First-principles data

Cu2NiSn in Cmcm by LAK → average DOS within approximately ±0.2 eV of the Fermi level 0.433 states/eV per atom
WCr3O8 in Cmmm by r2SCAN → computed band gap 0.00 eV
W2MoReSe8 in P3m1, +1% uniaxial strain parallel to [1-100] by PBE+D3(BJ) → lattice constant a 3.297 Å, unit cell dimension c 25.30 Å, crystallographic density D_x 8.985 g cm⁻³, avg. NN distance r_NN 2.528 Å, smallest first-neighbour distance of selenium 2.515 Å, maximum first-shell Se–neighbour separation r_max 2.541 Å
Hf2TaNbN4 in P-6m2, P-6m2 order with 40% unlike pairs by TPSS (remark: doubtful: it includes the strain energy of another functional's geometry) → ΔE relative to the P3m1 ordered structure (20% unlike pairs) 4.478 meV atom⁻¹
HfTi4N5 in Immm by RPBE → average DOS within approximately ±0.2 eV of the Fermi level 0.421 states/eV per atom
trinickel silicide (Ni3Si) in Pm-3m, (111) biaxial strain, ε = +1.2% by PBEsol (remark: doubtful) → average DOS within approximately ±0.2 eV of the Fermi level 0.457 states/eV per atom
zirconium disulphide (ZrS2), two-dimensional crystal, using the SnS2 cell parameters by HSE06@PBE → electron affinity χ 4.81 eV
W3MoS4Se4 in P3m1, +1.2% uniaxial strain along [1-100] by PBE+D3(BJ) → computed direct gap E_g,dir 1.128 eV
AuVOSe in Pmm2 by LDA → average DOS within approximately ±0.2 eV of the Fermi level 0.761 states/eV per atom, Fermi-surface average of v_F 2.696 10⁵ m/s, largest atomic spin magnetic moment 0.000 Bohr magnetons
MgSn3O4 in P4mm by MACE-MPA-0+D3(BJ) (machine-learned potential) → elastic stiffness constant C44 7.86 GPa, ν_VRH 0.332
Al2ScInN4 in I-4m2 by r2SCAN → crystallographic density D_x 5.439 g cm⁻³, avg. NN distance r_NN 2.031 Å, lattice constant a 4.403 Å, unit cell dimension c 8.496 Å, mean Al-site bond distance (CN = 6) 2.129 Å
beta-quartz GeO2 in P6222 by HSE06@PBE → computed direct gap E_g,dir 5.409 eV [experimental value: GeO2 (rutile, P42/mnm): band gap = 4.68 eV (10 K, optical absorption)]
FeNiB2 in Amm2, -2.4% uniaxial strain parallel to [010] by LDA → computed band gap 0.00 eV
fcc metallic silver by PBE → average volume per atom 17.8 Å^3/atom [experimental value: volume = 17.05 Å³/atom (293 K, diffraction)]
CsNaF2 in R-3m by PBE → lowest optical phonon frequency at Γ (imaginary shown as negative) 67.05 cm^-1
TiSn2S3Se3 in P3m1, -0.8% uniaxial strain parallel to [1-100] by PBE+D3(BJ) → average volume per atom 22.6 Å^3/atom
NbMoAs2 in P-6m2, +2.4% [1-100]/[11-20] shear strain by AM05 → average DOS within approximately ±0.2 eV of the Fermi level 0.702 states/eV per atom, strain energy per atom 2.033 meV atom⁻¹, σ_shear 1.625 GPa
boron nitride (BN) in Fmm2 by r²SCAN+rVV10 → average volume per atom 8.9 Å^3/atom [experimental value: BN (F-43m): volume = 5.91 Å³/atom (diffraction)]
Sr2ScNbO6 in P4/mmm by PBEsol → crystallographic density D_x 5.155 g cm⁻³, avg. NN distance r_NN 2.127 Å, lattice constant a 4.032 Å, unit cell dimension c 8.108 Å, mean Sc-site bond distance (CN = 6) 2.052 Å
Ni2SeS in P-6m2, +5.4% [1-100]/[0001] shear strain by PET-MAD-S 1.6 (machine-learned potential) → strain energy per atom 0.429 meV atom⁻¹, σ_shear 0.254 GPa
RuCo2PdSi8 in Pmmm, under an applied pressure of 4 GPa by PBEsol → lattice constant a 3.738 Å, lattice parameter b 5.798 Å, unit cell dimension c 7.456 Å, crystallographic density D_x 5.652 g cm⁻³, avg. NN distance r_NN 2.305 Å, smallest first-neighbour distance of silicon 2.261 Å
Ni2Cu3Al3 in C2/m, -1.5% biaxial strain in the (010) plane by PBEsol → average volume per atom 12.0 Å^3/atom
H4NF in P63mc, (0001) biaxial strain, ε = -0.5% by LDA → lowest optical phonon frequency at Γ (imaginary shown as negative) 56.97 cm^-1, mean high-frequency relative permittivity 1.845, orientationally averaged refractive index in the long-wavelength limit 1.358, signed birefringence (n_ε − n_ω) 0.002 [experimental value: unstrained H4NF (solid, P63mc): refractive index = 1.312 (long-wavelength limit, n infinity)]
Hg3ZnTe4 in P-4m2, (001) biaxial strain, ε = +2.4% by LDA → lattice constant a 4.585 Å, unit cell dimension c 12.30 Å, crystallographic density D_x 7.562 g cm⁻³, avg. NN distance r_NN 2.743 Å, smallest first-neighbour distance of zinc 2.656 Å, maximum first-shell Zn–neighbour separation r_max 2.656 Å
Hf3TiN4 in R-3m, +3% biaxial strain in the (0001) plane, other dimensions held by optB88-vdW → average DOS within approximately ±0.2 eV of the Fermi level 0.357 states/eV per atom, strain energy per atom 36.48 meV atom⁻¹, average in-plane normal stress (+ tensile, − compressive) 16.07 GPa
PbZrN2 in P4/nmm by PBEsol → average volume per atom 16.1 Å^3/atom
W4S5Se3 in Cm, +3% biaxial strain in the (100) plane, other dimensions held by PBE+D3(BJ) → strain energy per atom 26.43 meV atom⁻¹, average in-plane normal stress (+ tensile, − compressive) 7.396 GPa
TlO4F in F-43m by PBEsol (remark: doubtful: it includes the strain energy of another functional's geometry) → E_form 1.11 eV/atom
Cd2MgS2Se in P3m1 by PET-OMat-S (machine-learned potential) → arithmetic mean of the Voigt and Reuss shear moduli 16.94 GPa, Young's modulus E in the Hill approximation 45.66 GPa, elastic stiffness constant C11 77.23 GPa, elastic stiffness constant C12 38.63 GPa, elastic stiffness constant C13 33.37 GPa, elastic stiffness constant C33 84.42 GPa
Al4P2AsSb in Pm by PBE → longitudinal sound velocity v_l (polycrystalline) 6.106 km s⁻¹, transverse wave speed c_T in a polycrystalline solid 3.496 km s⁻¹, elastic Debye temperature θ_D 402.8 K
Mg3ZnO4 in Pm-3m, under an applied pressure of 5 GPa by PBEsol → static relative permittivity 11.6
HfTeF2 in P4/mmm, (001) biaxial strain, ε = +1% by B3LYP → computed band gap 0.95 eV